{"compound": "Zr2MnGe2", "space_group": "C2/m", "method": "DFT (r2SCAN)", "elastic constant (C11) [GPa]": 204, "elastic constant (C12) [GPa]": 83.1, "elastic constant (C13) [GPa]": 60.7, "elastic constant (C22) [GPa]": 208, "elastic constant (C23) [GPa]": 87.9, "elastic constant (C33) [GPa]": 247}
{"compound": "C4H12F3FeN2O4S", "space_group": "P-1", "method": "r2SCAN+rVV10", "bulk over shear modulus": 1.97, "longitudinal sound speed [km/s]": 4.79, "transverse sound speed [km/s]": 2.64, "mean sound speed [km/s]": 2.94, "Debye temperature [K]": 433, "minimum lattice thermal conductivity [W/(m K)]": 1.4}
{"compound": "BaSr3F8", "space_group": "No. 221", "method": "DFT (r2SCAN)", "mean electron mass [m_e]": 0.55}
{"compound": "EuCu5In", "space_group": "No. 166", "method": "DFT (r2SCAN)", "field gradient Vzz (In) [×10²¹ V/m²]": -3.66, "field gradient's asymmetry (In)": 0.07, "quadrupole coupling size (In) [MHz]": 68.4, "highest NQR line (In) [MHz]": 11.4}
{"compound": "ScMgRh", "space_group": "No. 107", "method": "DFT (r2SCAN)", "field gradient Vzz (Sc) [×10²¹ V/m²]": 1.92, "field gradient's asymmetry (Sc)": 0.00, "quadrupole coupling size (Sc) [MHz]": 10.2, "highest NQR line (Sc) [MHz]": 2.19, "field gradient Vzz (Mg) [×10²¹ V/m²]": 0.01, "field gradient Vzz (Rh) [×10²¹ V/m²]": -2.11}
{"compound": "VCrC", "space_group": "No. 18", "method": "DFT (r2SCAN)", "field gradient Vzz (V) [×10²¹ V/m²]": -4.95, "field gradient's asymmetry (V)": 0.67, "quadrupole coupling size (V) [MHz]": 6.22, "highest NQR line (V) [MHz]": 1.27, "field gradient Vzz (Cr) [×10²¹ V/m²]": -3.72, "field gradient's asymmetry (Cr)": 0.59}
{"compound": "V10Fe", "space_group": "C2/m", "method": "DFT (r2SCAN)", "volume [Å³/atom]": 13.0}
{"compound": "Sr4Pd2Au", "space_group": "No. 8", "method": "DFT (r2SCAN)", "mean Bader charge (Sr) [e]": 1.21, "mean Bader charge (Pd) [e]": -1.64, "mean Bader charge (Au) [e]": -1.57}
{"compound": "NiPt9Cu2", "space_group": "No. 123", "method": "DFT (r2SCAN)", "mean Bader charge (Ni) [e]": 0.57, "mean Bader charge (Pt) [e]": -0.17, "mean Bader charge (Cu) [e]": 0.50}
{"compound": "ZrPtIn5", "space_group": "No. 123", "method": "DFT (r2SCAN)", "plasma frequency [eV]": 4.89, "rms Fermi velocity [×10⁵ m/s]": 6.97, "resistivity times mean free path [×10⁻¹⁶ Ω m²]": 15.4, "lowest plasma frequency [eV]": 3.63, "highest plasma frequency [eV]": 5.41, "resistivity times mean free path along best axis [×10⁻¹⁶ Ω m²]": 12.8}
{"compound": "LiTl2ScF6", "space_group": "No. 225", "method": "r2SCAN + spin-orbit coupling", "valence spin splitting [meV]": 0.00, "valence spin splitting coefficient α [eV Å]": 0.00, "conduction spin splitting [meV]": 0.00, "conduction spin splitting coefficient α [eV Å]": 0.00}
{"compound": "Sr2YbPaO6", "space_group": "No. 166", "method": "r2SCAN shifted to the HSE06 gap", "refractive index at 589 nm (across c)": 1.80, "refractive index at 589 nm (along c)": 1.83}
{"compound": "Na2Ca2OsO6", "space_group": "No. 12", "method": "DFT (r2SCAN)", "hole mass (along a) [m_e]": 3.0, "hole mass (along b) [m_e]": 16}
{"compound": "silver(I) tellurate", "space_group": "No. 12", "method": "DFT (r2SCAN)", "permittivity at 633 nm (ε1)": 5.9, "permittivity at 633 nm (ε2)": 2.1}
{"compound": "AgHg2I5", "space_group": "P1", "method": "r2SCAN+rVV10", "mean Bader charge (Ag) [e]": 0.34, "mean Bader charge (Hg) [e]": 0.45, "mean Bader charge (I) [e]": -0.25}
{"compound": "tetragonal double perovskite barium yttrium tantalate", "method": "DFT (r2SCAN)", "mean electron mass [m_e]": 0.71}
{"compound": "Ra3Os2O9", "space_group": "No. 166", "method": "DFT (r2SCAN)", "calculated least direct gap [eV]": 0.09, "calculated band gap with spin-orbit coupling [eV]": 0.05}
{"compound": "Ca2RhIrN2", "space_group": "No. 47", "method": "DFT (r2SCAN)", "resistivity times mean free path along worst axis [×10⁻¹⁶ Ω m²]": 34.1}
{"compound": "TmPt3", "space_group": "Pm-3m", "method": "DFT (r2SCAN)", "energy of formation [eV/atom]": -1.17, "measured": "formation enthalpy = -364.4 kJ/mol, or -0.9442 eV/atom (powder, direct synthesis calorimetry)"}
{"compound": "CeMg2P2", "space_group": "No. 164", "method": "DFT (r2SCAN)", "plasma frequency [eV]": 2.54, "rms Fermi velocity [×10⁵ m/s]": 3.70, "resistivity times mean free path [×10⁻¹⁶ Ω m²]": 30.1, "lowest plasma frequency [eV]": 0.62, "highest plasma frequency [eV]": 3.08, "resistivity times mean free path along best axis [×10⁻¹⁶ Ω m²]": 20.7}
{"compound": "Fe3OF5", "space_group": "No. 4", "method": "r2SCAN+U", "mean Bader charge (Fe) [e]": 1.73, "mean Bader charge (O) [e]": -1.21, "mean Bader charge (F) [e]": -0.80}
{"compound": "CaY2CBi", "space_group": "P4/mmm", "method": "DFT (r2SCAN)", "volume [Å³/atom]": 24.1}
{"compound": "La2CuAg3", "space_group": "Fmmm", "method": "DFT (r2SCAN)", "electrons per atom (filled shells, La 5d)": 2.3, "band centre from the Fermi level (filled shells, La 5d) [eV]": -2.06, "electrons per atom (filled shells, La 4f)": 0.1, "band centre from the Fermi level (filled shells, La 4f) [eV]": -1.84, "electrons per atom (filled shells, Cu 3d)": 9.7, "band centre from the Fermi level (filled shells, Cu 3d) [eV]": -2.74}
{"compound": "BiScTeO6", "space_group": "No. 163", "method": "DFT (r2SCAN)", "mean Bader charge (Bi) [e]": 2.11, "mean Bader charge (Sc) [e]": 2.12, "mean Bader charge (Te) [e]": 3.43, "mean Bader charge (O) [e]": -1.28}